According to SevenNet-l3i5 (machine-learned potential), SnCSi6 (space group P-42m) (+1.5% uniaxial strain along [001]) has an energy relative to the unstrained structure of 0.867 meV/atom and a σ (uniaxial, tension positive) of 0.991 GPa.
According to DFT-PBE, TiVCN (space group R3m) has a ρ_calc of 5.518 g/cm³, a mean NN distance of 2.094 Å, an a-axis length of 2.978 Å, a lattice parameter c of 14.67 Å and a mean distance between the vanadium site and the 6 closest atoms of 2.096 Å.
At the DFT-PBEsol level, ordered W0.25Mo0.75 (space group Cmmm) shows a lowest optical phonon frequency at Γ (imaginary shown as negative) of 103.6 cm^-1.
According to DFT-PBE, rock-salt PbSe (space group Fm-3m) has a speed of sound (longitudinal, polycrystalline) of 3.246 km/s, a polycrystalline transverse sound velocity of 1.860 km/s and a Debye temperature ΘD from the average sound velocity of 198.1 K. When it is measured, the longitudinal speed of sound is 3220 m/s (NaCl type), the transverse speed of sound is 1760 m/s (NaCl type) and the Debye temperature is 138 K (200 K, calorimetric).
At the DFT-r2SCAN level, AuBiS2 (gold bismuth sulfide) (space group P3m1) (remark: doubtful: it includes the strain energy of another functional's geometry) shows an E_form of 0.03 eV/atom.
According to DFT-PBEsol, PbSrHfNbO6 (space group F-43m) (-1.5% biaxial (001) strain at constant perpendicular cell length) has a D(E) averaged from about 0.2 eV below to about 0.2 eV above EF of 0.320 states/eV per atom, an energy relative to the unstrained structure of 9.587 meV/atom and a ⟨σ∥⟩ (tension positive) of -7.536 GPa.
According to WC, Al2TaNbO8 (aluminum tantalum niobium oxide) (space group Cm) (biaxial ε∥ = +1.5%, (001) plane) has an electron effective mass m* of 1.54 m_e.
According to MACE-MPA-0 (machine-learned potential), HfSnS4 (space group Imma) has a lowest optical phonon frequency at Γ (imaginary shown as negative) of 48.03 cm^-1.
According to DFT-r2SCAN, Sc2AlN3 (scandium aluminum nitride) (space group P-3m1) has a B0 of 228 GPa.
According to DFT-PBEsol, TaIrCo2 (space group P4/mmm) has a B0 of 298 GPa.
According to DFT-PBEsol, rock-salt AgCl (space group Fm-3m) (+3% biaxial (110) strain at constant perpendicular cell length) (remark: without LO-TO splitting) has a highest Γ-point phonon frequency of 98 cm^-1. When unstrained AgCl (Fm-3m) is measured, the highest zone-centre phonon is 119 cm⁻¹ (25 K, far-infrared reflection).
At the DFT-HSE06 level, ScCu2GaO4 (space group P-3m1) shows a computed lowest direct bandgap of 3.658 eV.
At the DFT-PBE level, Ta2O5 (tantalum oxide) (space group Pmmn) (remark: doubtful: it includes the strain energy of another functional's geometry) shows a relative energy vs. the Pmm2 polymorph of -47.82 meV/atom.
According to DFT-PBE, Ti4TaGa4Al (space group C2/m) (-2% uniaxial strain along [001]) has a D(E) averaged from about 0.2 eV below to about 0.2 eV above EF of 0.677 states/eV per atom, an energy relative to the unstrained structure of 3.486 meV/atom and a σ (uniaxial, tension positive) of -3.122 GPa.
At the r2SCAN+D3(BJ) level, ordered TiSe1.25Te0.75 (space group Pm) (cell parameters taken from Mo4Se5Te3) shows a D(E) averaged from about 0.4 eV below to about 0.4 eV above EF of 0.483 states/eV per atom.
At the GLLB-SC level, TeBr2 (space group P42/mnm) (on the lattice of TeI2) shows an electron effective mass m* of 0.61 m_e.
At the rSCAN level, Pt4S3Se3Te2 (space group Pm) shows a computed Eg of 0.00 eV.
At the MACE-MPA-0 (machine-learned potential) level, CoRuNiSi6 (space group P3m1) shows a shear modulus (VRH average) of 33.62 GPa, a VRH Young's modulus of 94.54 GPa, a c11 of 210.2 GPa, a c12 of 138.3 GPa, a c13 of 142.0 GPa and a c33 of 251.6 GPa.
According to RPBE, CaCd2P2 (space group P-3m1) (+1% biaxial strain in the (0001) plane) has a computed Eg of 1.02 eV. As measured, unstrained CaCd2P2 (P-3m1) has a band gap of 1.58 eV (powder, photoluminescence).
According to DFT-HSE06, a sheet of Ti2N2FBr (+0.5% biaxial strain in its plane) has a computed lowest direct bandgap of 1.610 eV.
According to MACE-MPA-0 (machine-learned potential), NbMo2N3 (niobium molybdenum nitride) (space group P-3m1) has a B0 of 380 GPa.
At the DFT-PBE level, ZnTlGaO4 (space group R3m) shows a B0 of 140 GPa.
At the PET-OMat-S (machine-learned potential) level, TiWO5 (titanium tungsten oxide) (space group I4mm) (remark: without LO-TO splitting) shows a highest Γ-point phonon frequency of 977 cm^-1.
According to DFT-PBEsol, ZrN (zirconium nitride) (space group P63/mmc) (biaxial ε∥ = +3%, (0001) plane) (remark: without LO-TO splitting) has a highest Γ-point phonon frequency of 631 cm^-1.